When CaHgGe (Pnma) is calculated with MS1, the theoretical band gap is 0.00 eV.

When Y2ScGaN4 (Fmmm) is calculated with LMBJ, the hole mass (harmonic mean over directions) is 0.466 m_e.

When HfTiCo2Ge4 (P4mm) is calculated with HSE (remark: without LO-TO splitting), the highest zone-center phonon frequency is 329 cm⁻¹.

We ran LDA on Ru3CoAl4 (I4/mmm) ((110) in-plane biaxial strain of +1%) and found that its density of states within about 0.2 eV of the Fermi level is 0.654 states/eV per atom, its energy relative to the unstrained cell is 2.994 meV/atom and its mean in-plane stress, positive in tension is 3.539 GPa.

We ran N12 on AuCuIn2Bi4 (P3m1) (+0.5% biaxial strain in the (0001) plane) and found that its theoretical band gap is 0.00 eV.

When In2Ga5P5Sb2 (R3m) (at 0.5 gigapascals) is calculated with GGA-PBEsol, the volume is 23.7 Å³ per atom.

In experiments on CdTe (F-43m), the C44 is 19.9 GPa (cubic, single crystal), the Poisson's ratio is 0.41 (zincblende), the longitudinal speed of sound is 3.35 km/s (zincblende), the transverse speed of sound is 1.7 km/s (zincblende, 300 K) and the Debye temperature is 160 K (calorimetric, limit T to 0 K). When zinc-blende CdTe (F-43m) is calculated with r²SCAN, the elastic constant C44 is 20.05 GPa, the Poisson's ratio (Hill average) is 0.344, the longitudinal speed of sound in a polycrystal is 3.246 km/s, the transverse speed of sound in a polycrystal is 1.583 km/s and the elastic Debye temperature is 161.4 K.

We ran PET-OMAD-S (machine-learned potential) on Sc3AlN4 (P2/m) (-0.75% biaxial strain in the (100) plane) and found that its volume is 10.4 Å³ per atom.

When InSbS2 (R3m) ((0001) in-plane biaxial strain of +1.5%) is calculated with r2SCAN50, the theoretical band gap is 2.15 eV.

We ran r2SCAN+rVV10 on HfSi3C4 (Amm2) (Amm2 ordering) and found that its onset of strong absorption (10 per μm) is 2.973 eV, its reflectance at 589 nm is 28.91 %, its refractive index at 589 nm is 3.325, its extinction coefficient at 589 nm is 0.032, its refractive index at 193 nm is 2.777 and its extinction coefficient at 193 nm is 2.014.

We ran MACE-MPA-0 (machine-learned potential) on SnMn2F6 (P-31m) and found that its shear modulus (Hill average) is 21.94 GPa, its Young's modulus (Hill average) is 59.03 GPa, its elastic constant C11 is 101.7 GPa, its elastic constant C12 is 59.63 GPa, its elastic constant C13 is 47.21 GPa and its elastic constant C33 is 74.05 GPa.

When Ti2NbVO8 (P2/m) (+1.5% biaxial (001) strain at constant perpendicular cell length) is calculated with r²SCAN, the largest spin moment on one atom is 1.766 μB, the energy relative to the unstrained cell is 8.602 meV/atom and the mean in-plane stress, positive in tension is 5.914 GPa.

In the lab, Nb12O29 (C2/m) shows a volume of 13.96 Å³/atom (diffraction). When monoclinic Nb12O29 is calculated with GGA-PBEsol, the volume is 13.9 Å³ per atom.

When FeAg2ZnO4 (P2/m) (all spins aligned parallel) is calculated with HSE, the net magnetic moment is 0.25 μB per atom.

When CaMn2Bi2 (P-3m1) is calculated with PBEsol+SOC (remark: not the ground state), the net magnetic moment is 1.68 μB per atom.

We ran GGA-PBEsol on BeZnHg3Te5 (Pm) ((001) in-plane biaxial strain of -2%) and found that its volume is 29.9 Å³ per atom.